Calculated properties

## monoclinic Cu$_2$ZnSnTeSe$_3$ in Cm, no. 8
GW (G0W0@HSE06) results
calculated min. direct gap: 0.77 eV

## trigonal AgVTeO$_6$ in P$\bar{3}$1c, no. 163
GW (G0W0@HSE06) results
calculated min. direct gap: 1.72 eV
bandgap calculated with spin–orbit coupling (SOC): 1.43 eV
calculated direct band gap with SOC: 1.69 eV

## tetragonal Sr$_2$CuGaO$_3$S in P4/nmm, no. 129
GW (G0W0@r²SCAN) results
calculated min. direct gap: 2.47 eV
bandgap calculated with spin–orbit coupling (SOC): 2.45 eV
calculated direct band gap with SOC: 2.45 eV
measured: band gap = 2.43 eV (powder, diffuse reflectance)

## γ-silver tungsten oxide in Fd$\bar{3}$m, no. 227, r2SCAN-optimized structure
G0W0@r²SCAN results
calculated min. direct gap: 3.85 eV
measured: band gap = 3.21 eV (powder, diffuse reflectance)

## Ti3O5(OH)2 in C2/m, on the r2SCAN+rVV10 structure
G0W0@HSE06 results
calculated min. direct gap: 5.54 eV
measured: Ti3O5(OH)2 (layered trititanate, C2/m): band gap = 3.65 eV (nanostructure, UV-vis diffuse reflectance)

## stannite CuZn$_2$InS$_4$
GW (G0W0@r²SCAN) results
calculated min. direct gap: 2.10 eV
bandgap calculated with spin–orbit coupling (SOC): 2.08 eV
calculated direct band gap with SOC: 2.08 eV

## rhombohedral La$_4$Ti$_3$O$_{12}$ (lanthanum titanium oxide) in R$\bar{3}$, no. 148
GW (G0W0@r²SCAN) results
calculated min. direct gap: 4.68 eV
bandgap calculated with spin–orbit coupling (SOC): 4.66 eV
calculated direct band gap with SOC: 4.66 eV
measured: band gap = 3.95 eV (powder, diffuse reflectance onset), band gap = 3.9 eV (powder, diffuse reflectance)

## cubic cesium hexaiodostannate(IV) (Cs$_2$SnI$_6$) in Fm$\bar{3}$m, no. 225
LAK results
calculated min. direct gap: 0.50 eV